With SevenNet-0 (machine-learned potential), we obtain for a (0 1 0)-oriented surface of monoclinic Cd$_{2}$BaK$_{2}$Te$_{4}$ in C2/m (slab thickness = 4.6 Å) a specific surface energy of 0.19 J/m^2.
Calculations on Sb on the Mo site in δ1-molybdenum mononitride (x_Sb = 12.5%) with r²SCAN yield a cell parameter a of 2.886 angstrom, a cell parameter along the c axis of 2.962 angstrom, a mean dopant-site bond length (CN = 6) of 2.401 angstrom and a change in cell volume per atom of 6.082 %.
Calculations on monoclinic In$_{2}$ZnCu$_{2}$S$_{5}$ in Cm with r²SCAN yield a computed band gap of 0.32 eV.
Calculations on a (1 0 0)-oriented surface of tetragonal AgTi$_{2}$ in I4/mmm (slab thickness = 7.3 Å) with HSE yield a computed band gap of 0.00 eV.
With r2SCAN+SOC, we obtain for Hg substituting for Cd (site 3 of 3) in MgCd3Zn4O8 in Pm (1 in 6) (remark: doubtful: it includes the strain energy of another functional's geometry) a substitutional energy of 1.90 eV.
Calculations on a (110) slab of PdBaTe (thickness t ≈ 11 Å (ordered-cell indices)) with GGA-PBEsol yield an EA of 2.99 eV.
Calculations on a neutral S-site vacancy (next to 2 Sr and 3 Y) in monoclinic CuYSrS$_{3}$ in P2$_{1}$/m (periodic cell with 36 atoms) with r²SCAN yield a mean radial shift ⟨Δr⟩ of the defect's first neighbours (negative if inward) of -0.008 angstrom and a maximum host-atom displacement of 0.023 angstrom.
Calculations on a (11$\bar{2}$0)-oriented surface of trigonal GaNiTlF$_{6}$ in P312 (slab thickness = 10.4 Å) with GGA-PBEsol yield a specific surface energy of 0.45 J/m^2.
Calculations on Hg substituting for Na in CsNaSe in P4/nmm (1 in 8) with r²SCAN yield a cell parameter a of 4.987 angstrom, a cell parameter along the c axis of 8.195 angstrom, a mean dopant-site bond length (CN = 4) of 3.057 angstrom and a change in cell volume per atom of 0.748 %.
Calculations on monoclinic In$_{3}$Co$_{4}$Mn in C2/m with HSE yield a mean density of states in a window of roughly ±0.4 eV centred on E$_{F}$ of 0.412 states/eV per atom, a spin polarization near E$_{F}$ of -45.81 % and a max. atomic spin moment m$_{s}$ of 3.970 μB.
Calculations on a neutral vanadium-site vacancy (8-fold site) in tetragonal Au$_{2}$V$_{3}$ in I4/mmm (periodic cell with 25 atoms) with HSE yield a mean density of states in a window of roughly ±0.4 eV centred on E$_{F}$ of 0.603 states/eV per atom.
Calculations on a (0 0 1)-oriented surface of orthorhombic InZnSr$_{3}$ in Cmcm (slab thickness = 8.5 Å) with GGA-PBEsol yield a specific surface energy of 0.56 J/m^2.
Calculations on a neutral Ge-site vacancy (4-fold site) in triclinic Pt$_{5}$Nb$_{4}$Ge$_{5}$ in P1 (pure-element reservoirs, 28-atom supercell) with GGA-PBEsol (remark: doubtful: it relaxed to a cell whose proportions differ from the given one's by over 8%) yield an E$_{form}$ of 4.22 eV.
With GGA-PBEsol, we obtain for neutral Te on the Ag site (6-fold site) in rhombohedral Ag$_{3}$Pt$_{3}$Te$_{8}$ in R$\bar{3}$m (pure-element reservoirs, 28-atom supercell) (remark: doubtful) an E$_{form}$ of 0.34 eV.
With HSE12, we obtain for α-ZrI2 in P21/m a computed smallest valence-to-conduction band gap at the same k-point of 0.947 eV. In the lab, ZrI2 (P21/m) shows a band gap of 0.1 eV (α (β-MoTe2 type), approximate, electrical).
Calculations on a (0 1 0)-oriented surface of monoclinic yttrium niobate (YNbO$_{4}$) in P2/c (slab thickness = 5.4 Å) with HSEsol yield a computed smallest valence-to-conduction band gap at the same k-point of 5.544 eV. Experimentally, bulk YNbO4 (monoclinic fergusonite, C2/c) has a band gap of 4.56 eV (powder, 300 K, diffuse reflectance).
Calculations on monoclinic ZnAg$_{8}$Au$_{2}$ in C2/m with r2SCAN+SOC (remark: doubtful: it includes the strain energy of another functional's geometry) yield an E$_{f}$ of -0.04 eV atom⁻¹.
Calculations on monoclinic Bi$_{2}$Li$_{2}$SrBaTe$_{6}$ in Pm with MACE-MPA-0 (machine-learned potential) yield an E$_{f}$ of -0.93 eV atom⁻¹.
Calculations on La substituting for Ba in BaCa2Mg in C2/m (1 in 8) with HSE yield a substitutional energy of -0.15 eV.
With DFT-LDA, we obtain for a (11$\bar{2}$0)-oriented surface of rhombohedral Zn$_{4}$CdS$_{2}$Se$_{3}$ in R3m (slab thickness = 6.0 Å) (remark: doubtful: it includes the strain energy of another functional's geometry) a specific surface energy of 0.55 J/m^2.
Calculations on tetragonal Al$_{3}$Fe$_{4}$Si in P4/mmm with PBEsol+SOC yield a mean density of states in a window of roughly ±0.2 eV centred on E$_{F}$ of 0.950 states/eV per atom, a max. atomic spin moment m$_{s}$ of 0.706 μB and a magnitude of the largest atomic orbital magnetic moment of 0.041 μB.
Calculations on NiAs-type SnPt in P6$_{3}$/mmc with r²SCAN yield an atomic volume of 20.3 A^3/atom. In experiments on it, the volume is 19.78 Å³/atom (diffraction).
Calculations on tetragonal Cu$_{4}$GdYb in I$\bar{4}$m2 with GGA-PBEsol yield a ρ of 10.13 g cm⁻³, an average nearest-neighbor distance ⟨d$_{NN}$⟩ of 2.700 angstrom, a mean separation ⟨d⟩ between ytterbium and its 16 closest neighbors of 3.043 angstrom and a mean separation ⟨d⟩ between gadolinium and its 16 closest neighbors of 3.046 angstrom.
With GAM, we obtain for neutral Se on the Te site (site 1 of 3) in triclinic Ga$_{8}$Te$_{3}$SeS$_{4}$ in P1 (pure-element reservoirs, 32-atom supercell) (remark: doubtful: it includes the strain energy of another functional's geometry) an E$_{form}$ of -0.69 eV.
With DFT-LDA, we obtain for a neutral Ag vacancy (6-fold site) in Ca6Ag16N in Im-3m (46-atom cell) a mean density of states in a window of roughly ±0.4 eV centred on E$_{F}$ of 0.370 states/eV per atom.
With HSE, we obtain for a (1 0 0)-oriented surface of tetragonal NiPt$_{4}$Fe$_{4}$ in I4/mmm (slab thickness = 12.1 Å) (remark: doubtful: it includes the strain energy of another functional's geometry) a specific surface energy of 2.09 J/m^2.
With AM05, we obtain for Hf3Se in I-4 a mean density of states in a window of roughly ±0.4 eV centred on E$_{F}$ of 0.661 states/eV per atom.
With MS-B86bl, we obtain for CoPt4Cu5 in P-1 a mean density of states in a window of roughly ±0.2 eV centred on E$_{F}$ of 0.862 states/eV per atom, a spin polarization near E$_{F}$ of -49.30 % and a max. atomic spin moment m$_{s}$ of 2.146 μB.
Calculations on InAl4Sb5 in I-4m2 with DD-RSH-CAM yield a computed largest energy gap near the Fermi level of 1.595 eV and a computed energy separation between the highest filled and lowest empty states of 1.595 eV.
With optB88-vdW, we obtain for a (11$\bar{2}$0)-oriented surface of rhombohedral Al$_{2}$PtBa in R3m (slab thickness = 8.7 Å) a computed band gap of 0.00 eV.
Calculations on Cd substituting for Zn (next to 4 S) in Mg2Zn2S3Se in R3m (1 in 8) with GGA-PBEsol yield a substitutional energy of 0.30 eV.
Calculations on a neutral Sc interstitial in Sc3ZrO in Pm-3m (35-atom cell, from the pure elements) with WC (remark: doubtful: it includes the strain energy of another functional's geometry) yield an E$_{form}$ of 3.15 eV.